In the lab, unstrained BaFeO3 (cubic perovskite, Pm-3m) shows a saturation moment per atom of 0.7 μB (powder, in a saturating field, magnetisation).
Q: What does r²SCAN+SOC give for cubic BaFeO3 (under biaxial strain of +1.2% in the (111) plane)?
A: The net moment is 0.80 μB per atom.

Task: estimate the DFT-HSE06 result for CrAu4 (C2/m, monoclinic) (under biaxial strain of +1.5% in the (001) plane).
Answer: net moment 0.00 μB per atom